[HSE06] wolframite-type manganese molybdate in P2/c, keeping the MgMoO4 lattice: strong-absorption onset (α = 10 μm⁻¹) = 1.920 eV, reflectivity at 589 nm = 35.22 %, n(589 nm) = 3.681, extinction coefficient k at 589 nm = 0.904, n(193 nm) = 2.168, extinction coefficient k at 193 nm = 1.372 [experimental value: unstrained MnMoO4 (C2/m): refractive index 2.11 (mean index, strongly birefringent)]
[PBEsol] orthorhombic aluminum tetraoxycarbide in Cmc2_1: average volume per atom = 12 A^3/atom [experimental value: volume 12.46 Å³/atom (diffraction)]
[LDA] α-Sr2VO4 in I4/mmm, -1.5% biaxial strain in the (100) plane: electronic DOS in a window of about ±0.2 eV centered on the Fermi energy = 0.339 states/eV per atom, DOS spin polarization near EF = 79.98 %, largest local spin magnetic moment μ_spin = 0.651 μ_B
[SevenNet-0 (machine-learned potential)] orthorhombic FeRu3Al12 in Amm2, -2.25% equibiaxial strain in (001): strain energy = 5.970 meV/atom, mean biaxial stress (tension positive) = -2.592 GPa
[PET-OMat-S (machine-learned potential)] Ta2Ir5Rh in Amm2: average volume per atom = 15 A^3/atom
[PET-OMat-S (machine-learned potential)] orthorhombic Fe5PdNi6 in Cmmm: ΔHf = -0.1 eV atom⁻¹
[rev-vdW-DF2] HfMoS2Te2 in P-6m2: ΔHf = -0.9 eV atom⁻¹
[r²SCAN] tetragonal CoNi5Al2 in I4/mmm: ΔHf = -0.4 eV atom⁻¹
[PBEsol] trigonal Sc2GeTe in P3m1: ΔHf = -1.0 eV atom⁻¹
[PBEsol] PbZn2Se2Te in Immm: electronic DOS in a window of about ±0.2 eV centered on the Fermi energy = 0.240 states/eV per atom
[Stillinger-Weber (force field)] Hg3Zn2Se5 in Cm (remark: without LO-TO splitting): highest-frequency Γ mode without LO–TO splitting = 313 1/cm
[r²SCAN] Sc4C3 in I-43d: average volume per atom = 13 A^3/atom
[LDA (VWN)] rhombohedral ScBiS3 in R3c, +2% equibiaxial strain in (0001): calculated band gap = 1.6 eV
[r2SCAN+rVV10] orthorhombic PbSnS2 in Amm2, +0.5% equibiaxial strain in (001): calculated band gap = 0.8 eV [experimental value: unstrained PbSnS2 (Pnma): optical gap 1.05 eV]
[LDA] tetragonal Sr2Zn4Ga3Sn in P-4m2, under an applied pressure of 6 GPa: calculated band gap = 0.0 eV
[HSE06+D3] monoclinic C6H3F3 in C2/c, under an applied pressure of 3 GPa: maximum first-shell bond length around hydrogen = 1.077 Å, relative volume change = -15.60 %
[LDA] orthorhombic URe2: electronic DOS in a window of about ±0.4 eV centered on the Fermi energy = 1.578 states/eV per atom
[r²SCAN] orthorhombic ordered In0.5Sc0.5N in Pmc2_1: transverse acoustic velocity vT in polycrystalline form = 3.023 km s⁻¹, Debye temperature from elastic constants = 410.1 K
[HSE06+D3] triclinic C6Al2Cl10N2S4 in P-1: calculated band gap = 1.5 eV
[PBEsol] tetragonal NaInGeS4 in I-4: calculated band gap = 2.5 eV
[HSE06] β-iron disilicide, (010) biaxial strain, ε∥ = -3%, ε⊥ = 0 (remark: doubtful: two programs disagree under PBEsol): electron effective mass = 1.92 mₑ
[SevenNet-0 (machine-learned potential)] rhombohedral Ru2Te3 in R-3: bulk modulus = 52 GPa
[HSE06] tetragonal Y2Cu2In in P4/mbm, +0.8% uniaxial strain parallel to [110]: calculated band gap = 0.0 eV
[r2SCAN+D3(BJ)] Y2CBrCl in Cm, Cm order: average volume per atom = 23 A^3/atom